Calculated properties

Q: What does DFT-PBEsol give for a sheet of Bi2Te3?
A: The average in-plane Young's modulus Y2D is 25.79 N/m.

Task: estimate the DFT-PBE result for hexagonal HfFeGe in P-62m.
Answer: average DOS within approximately ±0.2 eV of the Fermi level 0.656 states/eV per atom, spin polarization ratio near the Fermi energy 40.57 % and highest spin moment of any atom 1.037 Bohr magnetons

Q: What does DFT-PBEsol give for orthorhombic C3Si5 in Cmm2?
A: The volume is 12.2 Å^3/atom.

Q: What does DFT-PBEsol give for LaYAl2O6 in R32 (-3% biaxial strain in the (10-10) plane, other dimensions held)?
A: The mean nearest-neighbour distance is 1.947 Å.

Q: What does PBE+U give for cubic LuTlNi6O8 in Pm-3?
A: The calculated band gap on the k-point mesh, which may exceed the true gap (0 if below 0.1 eV) is 0.00 eV.

Task: estimate the PBE+U result for monoclinic Rb5KCo2O5 in Cm.
Answer: highest spin moment of any atom 2.520 Bohr magnetons

Q: What does PBE+D3(BJ) give for rhombohedral InGaPSb in R3m?
A: The calculated energy band gap is 0.00 eV.

Q: What does MACE-MPA-0 (machine-learned potential) give for rhombohedral Ba2Zr7O16 in R-3?
A: The volume is 13.6 Å^3/atom.

Q: What does GFN1-xTB (tight binding) give for cubic Si3N4 (-0.8% equibiaxial strain in (001))?
A: The volume is 8.9 Å^3/atom.
In the lab, unstrained Si3N4 (P63/m) shows a volume of 10.40 Å³/atom (295 K, diffraction).

Q: What does HSE06@PBE give for a nanosheet of Zr3Cl4F2 (-0.75% in-plane uniaxial strain perpendicular to the shortest lattice vector)?
A: The ionization energy is 4.14 eV.

Task: estimate the AM05 result for trigonal ordered HgS0.5Te0.5 in P3m1 (+2% equibiaxial strain in (0001)).
Answer: volume 31.6 Å^3/atom

Q: What does EAM (force field) give for cubic TaMo3 in Pm-3n (remark: without LO-TO splitting)?
A: The highest-frequency Γ mode without LO–TO splitting is 329 cm-1.

Task: estimate the vdW-DF-C09 result for CuPt-ordered In0.5Al0.5P.
Answer: calculated energy band gap 1.31 eV
In the lab, In0.5Al0.5P (zincblende random alloy, F-43m) shows a smallest direct gap of 2.6 eV (film, low-temperature optical absorption).

Task: estimate the PBE+SOC result for a sheet of HfSe2.
Answer: calculated energy band gap 0.29 eV

Q: What does DFT-r2SCAN give for LiAgGa2 in Fm-3m (remark: without LO-TO splitting)?
A: The highest-frequency Γ mode without LO–TO splitting is 299 cm-1.

Q: What does PET-OMat-S (machine-learned potential) give for TaNbC2 in P-6m2 (remark: without LO-TO splitting)?
A: The highest-frequency Γ mode without LO–TO splitting is 657 cm-1.

Q: What does DFT-PBEsol give for hexagonal diamond Si (uniaxial strain ∥ [1-100]: +2.4%)?
A: The strain energy per atom is 5.811 meV atom⁻¹ and the tension-positive uniaxial stress is 3.915 GPa.

Q: What does GW (G0W0@PBEsol) give for rhombohedral CaMgOS in R3m?
A: The calculated energy band gap is 3.78 eV.

Q: What does revPBE+D3(BJ) give for PbHg2SnO5 in P3m1?
A: The volume is 15.9 Å^3/atom.

Task: estimate the rev-vdW-DF2 result for trigonal HfMoSe3Te in P3m1.
Answer: volume 23.4 Å^3/atom

Q: What does PET-OMAD-S+D3(BJ) (machine-learned potential) give for rhombohedral In4AlAs2Sb3 in R3m (remark: without LO-TO splitting)?
A: The highest-frequency Γ mode without LO–TO splitting is 319 cm-1.

Task: estimate the TASK result for tetragonal Mg2GeSiN4 in I-4 (pressure: 2.5 GPa).
Answer: calculated energy band gap 4.93 eV

Q: What does GW (G0W0@PBE) give for KNbO3 in P4mm (-2.25% uniaxial strain along [110])?
A: The calculated energy band gap is 2.88 eV.

Q: What does SevenNet-l3i5 (machine-learned potential) give for monoclinic ZnSiN2 in P21/c (-1% equibiaxial strain in (001))?
A: The strain energy per atom is 2.121 meV atom⁻¹ and the average in-plane normal stress (+ tensile, − compressive) is -3.063 GPa.

Task: estimate the TPSS result for trigonal ordered In0.25Ga0.75P in P3m1.
Answer: volume 22.0 Å^3/atom

Q: What does DFT-PBEsol give for a sheet of GeSb2S4 (+1% biaxial strain in its plane)?
A: The strain energy per atom is 1.222 meV atom⁻¹.

Q: What does PBE+D3(BJ) give for tetragonal GaVS2Se2 in P-4m2?
A: The average DOS within approximately ±0.2 eV of the Fermi level is 0.484 states/eV per atom, the spin polarization ratio near the Fermi energy is 59.94 % and the highest spin moment of any atom is 1.053 Bohr magnetons.

Q: What does DFT-r2SCAN give for cubic SrZrFe4 in F-43m (pressure: 12 GPa)?
A: The density of states at the Fermi level is 0.953 states/eV per atom, the spin polarization ratio near the Fermi energy is -66.51 % and the highest spin moment of any atom is 2.370 Bohr magnetons.

Q: What does revPBE give for tetragonal PtCu2Al3 in P4/mmm?
A: The average DOS within approximately ±0.2 eV of the Fermi level is 0.263 states/eV per atom.

Q: What does PET-OMat-S+D3(BJ) (machine-learned potential) give for orthorhombic BaCaZr2O6 in Imm2?
A: The volume is 14.0 Å^3/atom.

Task: estimate the DFT-PBE result for monoclinic MgCdZn2Se4 in Pm (+1.6% equibiaxial strain in (001)).
Answer: strain energy per atom 3.141 meV atom⁻¹ and average in-plane normal stress (+ tensile, − compressive) 1.296 GPa

Task: estimate the DFT-PBEsol result for monoclinic CdHg4ZnTe6 in Cm.
Answer: softest optical mode frequency at q = 0 (negative if unstable) 22.37 cm-1